First-principles data

NiP2F12 (space group I-42d, No. 122)
functional: PBE+U
largest single-site spin moment (m_max): 1.880 μ_B

Mn2ZnS3 (space group Immm, No. 71), +3% axial strain in the [001] direction
functional: HSEsol
remark: not the ground state
largest single-site spin moment (m_max): 4.359 μ_B

Bi2FeAlO6 (space group P4/mmm), at 6 GPa
functional: PBE+U
remark: doubtful
largest single-site spin moment (m_max): 4.136 μ_B

lithium manganese dioxide (LiMnO2) (space group Pmmn, No. 59), +1.5% (010) biaxial strain, out-of-plane dimension fixed
functional: DFT-r2SCAN
largest single-site spin moment (m_max): 3.623 μ_B
energy relative to the unstrained structure: 4.102 meV/atom
mean in-plane normal stress in the tension-positive convention: 5.155 GPa
experimental value: unstrained LiMnO2 (Pmmn): ordered moment = 3.69 μB (for Mn, 11 K, neutron powder diffraction)

PbMnSe2 (space group I41/amd)
functional: DFT-HSE06
largest single-site spin moment (m_max): 4.528 μ_B

Rb2K4Ni2O5 (space group P4_2/mnm, No. 136)
functional: PBE+U
largest single-site spin moment (m_max): 1.590 μ_B

Mo2ReS6 (space group P3m1, No. 156), pressure: 1 GPa
functional: r2SCAN+rVV10
remark: doubtful
largest single-site spin moment (m_max): 0.781 μ_B

NaLaMn2O6 (space group P4/mmm, No. 123), (001)-layered antiferromagnetic order
functional: DFT-PBEsol
largest single-site spin moment (m_max): 2.466 μ_B
energy difference ΔE with respect to the ferromagnetically initialised state: -148.1 meV per Mn atom

La2Ni17B3 (space group R-3m, No. 166)
functional: DFT-PBE
largest single-site spin moment (m_max): 0.000 μ_B

chromium(III) nitride (CrN) (space group I4/mmm, No. 139)
functional: LAK
largest single-site spin moment (m_max): 2.707 μ_B
experimental value: CrN (NaCl type): ordered moment = 2.4 μB (for Cr, low temperature, neutron diffraction)

pyrophanite (MnTiO3) (space group R-3), -4.5% biaxial strain in the (0001) plane
functional: DFT (LDA)
largest single-site spin moment (m_max): 3.901 μ_B
experimental value: unstrained MnTiO3 (R-3): ordered moment = 4.529 μB (for Mn, 5 K, neutron powder diffraction)

NbTi3O8 (space group C2/m, No. 12), +1.5% isotropic strain within the (001) plane
functional: revPBE
largest single-site spin moment (m_max): 0.066 μ_B